| crystal | space group | case | functional | remark | result | observed |
|---|---|---|---|---|---|---|
| CsMnCrF₆ | No. 149 | - | r²SCAN | - | largest spin moment on one atom 4.611 μB | - |
| CrBr2 | P42/mnm | (001) surface, 3.7 Å film | r²SCAN | - | largest spin moment on one atom 3.722 μB | - |
| BaCe₂ZnS₅ | No. 140 | - | PBEsol+SOC | doubtful: the moment doesn't fit the electron count, so bands are partly filled on this k-mesh | largest spin moment on one atom 0.880 μB; largest orbital moment on one atom, in size 0.752 μB | - |
| Sc₁₂TiCu₁₃O₂₆ | No. 148 | - | GGA-PBEsol | - | largest spin moment on one atom 0.588 μB | - |
| Ga2MnWO8 | Cmmm | (100) surface, 9.5 Å film | r²SCAN | - | largest spin moment on one atom 3.506 μB | - |
| CrSeBr | No. 156 | 2D form, 3 layers | r2SCAN+rVV10 | - | largest spin moment on one atom 3.082 μB; orbital moment of the most magnetic element 0.004 μB | - |
| RbCrI3 | C2/m | (100) surface, 6.8 Å film | GGA-PBEsol | - | largest spin moment on one atom 3.707 μB | - |
| Sb₄Te₃ | No. 166 | point defect Nb_Sb (6-fold site), 1 in 28 | GGA-PBEsol | - | largest spin moment on one atom 1.196 μB | - |
| BaTbAgTe₃ | No. 63 | - | GGA-PBEsol | not the ground state | largest spin moment on one atom 5.812 μB | - |
| Rb₂Cu₂Mn₂Te₃S | No. 5 | - | HLE17 | not the ground state | largest spin moment on one atom 4.426 μB | - |
| UWB₄ | No. 65 | - | GGA-PBEsol | doubtful | largest spin moment on one atom 0.509 μB | - |
| FeVO₄ | No. 74 | - | r2SCAN+rVV10 | - | largest spin moment on one atom 3.968 μB | FeVO4 (P-1): ordered moment 4.51 μB (for Fe, the largest of three sites, along the ellipse's major axis, at 2 K, by neutron diffraction) |
| X1-Lu₂SiO₅ | - | point defect W_Lu (site 2 of 2), 1 in 8 | HSE | doubtful: two programs disagree under PBEsol | largest spin moment on one atom 1.715 μB | - |
| rhombohedral V₂O₃(101̄1) slab | - | 6.0 Å film | HSE | - | largest spin moment on one atom 1.711 μB | - |
| BaGdO3 | R-3c | (10-10) surface, 7.1 Å film | HSE | - | largest spin moment on one atom 6.888 μB | - |
| InGa₃Al₂N₆ | No. 3 | neutral point defect Vac_Ga (site 2 of 2), 24-atom cell | r²SCAN | - | largest spin moment on one atom 0.531 μB | - |
| CrPO₅ | No. 9 | - | WC | - | largest spin moment on one atom 0.960 μB | - |
| scheelite LuVO₄ | - | point defect La_V, 12.5% La | GGA-PBEsol | doubtful: the cell's symmetry or starting geometry may have kept it from a lower structure | largest spin moment on one atom 0.300 μB | - |
| Sr₄MoAlO₈ | No. 65 | - | r²SCAN | doubtful: differences from other cells or methods may come from unequal k-meshes, smearings or other settings | largest spin moment on one atom 0.587 μB | - |
| V₂Pd₂AgAu | No. 5 | - | WC | doubtful: the run may have ended in a false, metastable or unconverged electronic or spin state | largest spin moment on one atom 0.001 μB | - |
| CsMnInCl₆(112̄0) slab | No. 149 | 9.8 Å film | r2SCAN+rVV10 | - | largest spin moment on one atom 4.574 μB | - |
| Pd₅Ni(110) slab | No. 123 | 3.8 Å film | r²SCAN | - | largest spin moment on one atom 1.291 μB | - |
| Cs₂TlVF₆ | - | film with its surfaces parallel to the (110) planes, about 13 Å thick, with H for the outermost F | r²SCAN | doubtful: the cell isn't fully relaxed | largest spin moment on one atom 1.635 μB | - |
| TiMnPtAl(110) slab | No. 216 | 8.5 Å film | HSE | - | largest spin moment on one atom 4.420 μB | - |
| RbErO₂(112̄0) slab | No. 166 | 3.4 Å film | r2SCAN+SOC | - | largest spin moment on one atom 2.849 μB | - |
| MnFeCo₂ | No. 119 | neutral point defect Vac_Mn, 32-atom cell | HSE12 | - | largest spin moment on one atom 3.745 μB | - |
| NaTl₂CrCl₆ | No. 164 | - | GGA-PBEsol | - | largest spin moment on one atom 2.720 μB | - |
| CoPO₄ | No. 62 | - | GGA-PBEsol | not the ground state; doubtful: the moment doesn't fit the electron count, so bands are partly filled on this k-mesh | largest spin moment on one atom 2.862 μB | ordered moment 3.1 μB (for Co, neutron powder diffraction) |
| PtNiF₂ | No. 166 | - | r²SCAN | - | largest spin moment on one atom 1.710 μB | - |
| orthorhombic CuGeO₃ | - | - | r2SCAN+rVV10 | not the ground state | largest spin moment on one atom 0.713 μB | - |
| zircon-type TmCrO₄(110) slab | - | 5.0 Å film | GGA-PBEsol | - | largest spin moment on one atom 1.461 μB | - |
| LiFeW₂O₈ | No. 15 | - | r²SCAN | not the ground state | largest spin moment on one atom 4.032 μB | ordered moment 4.2 μB (monoclinic wolframite-type double tungstate, for Fe, 5 K, neutron powder diffraction) |